With PBEsol, we obtain for Cu2AgAl [Fm-3m] (remark: without LO-TO splitting) a top zone-centre optical mode of 248 cm⁻¹. With PET-MAD-S 1.6 (machine-learned potential), we obtain for Ge3Sn3N8 [Pm] (remark: without LO-TO splitting) a top zone-centre optical mode of 869 cm⁻¹. Calculations on Pb2NbSnO6 [P4/mmm] with SevenNet-0 (machine-learned potential) (remark: without LO-TO splitting) yield a top zone-centre optical mode of 624 cm⁻¹. Calculations on InGaS2 [P-6m2] (on the lattice of InGaSe2) with PET-OMat-S+D3(BJ) (machine-learned potential) (remark: without LO-TO splitting) yield a top zone-centre optical mode of 297 cm⁻¹. Calculations on Sn2S3Se [P3m1] with PBE+D3(BJ) (remark: without LO-TO splitting) yield a top zone-centre optical mode of 339 cm⁻¹. In experiments on SiC (3-layer polytype, F-43m), the highest zone-centre phonon is 795 cm⁻¹ (Raman). With vdW-DF2, we obtain for carborundum (SiC) [P63/mmc] (remark: without LO-TO splitting) a top zone-centre optical mode of 957 cm⁻¹. Calculations on L12 NbRu3 (at 5 GPa) with MACE-MPA-0 (machine-learned potential) (remark: without LO-TO splitting) yield a top zone-centre optical mode of 173 cm⁻¹. Calculations on GaAl7P8 [Pm] (-1% uniaxial strain along [010]) with r2SCAN (remark: without LO-TO splitting) yield a top zone-centre optical mode of 443 cm⁻¹. Experiment gives Sb (R-3m) a highest zone-centre phonon of 155.8 cm⁻¹ (single crystal, 7 K, femtosecond pump-probe reflectivity). With r2SCAN, we obtain for rhombohedral elemental antimony (remark: without LO-TO splitting) a top zone-centre optical mode of 160 cm⁻¹. Calculations on CdZnO2 [P3m1] (+4.5% biaxial strain in the (0001) plane) with PET-MAD-S 1.6 (machine-learned potential) (remark: without LO-TO splitting) yield a top zone-centre optical mode of 502 cm⁻¹. Calculations on SnMoS4 [P-6m2] (+4.5% uniaxial strain along [0001]) with r²SCAN+rVV10 (remark: without LO-TO splitting) yield a top zone-centre optical mode of 432 cm⁻¹. Calculations on Pb2SSe [C2/m] with PET-OMat-S (machine-learned potential) (remark: without LO-TO splitting) yield a top zone-centre optical mode of 193 cm⁻¹. Measurements on unstrained NaO4I (I41/a) find a highest zone-centre phonon of 847.3 cm⁻¹ (powder, 293 K, Raman). With PBE, we obtain for tetragonal scheelite NaO4I (+1.5% biaxial strain in the (001) plane) (remark: without LO-TO splitting) a top zone-centre optical mode of 796 cm⁻¹. With rigid-ion Morse (force field), we obtain for CoCaCr4O8 [F-43m] (remark: not the ground state; without LO-TO splitting) a top zone-centre optical mode of 932 cm⁻¹. With PBEsol, we obtain for LiMg2Pt [Fm-3m] (-0.5% biaxial strain in the (001) plane) (remark: without LO-TO splitting) a top zone-centre optical mode of 371 cm⁻¹. Calculations on YbMg2Sb2 [P-3m1] (+1.5% biaxial strain in the (0001) plane) with PET-OMat-S (machine-learned potential) (remark: doubtful: it relaxed to a cell whose proportions differ from the given one's by over 8%; without LO-TO splitting) yield a top zone-centre optical mode of 212 cm⁻¹.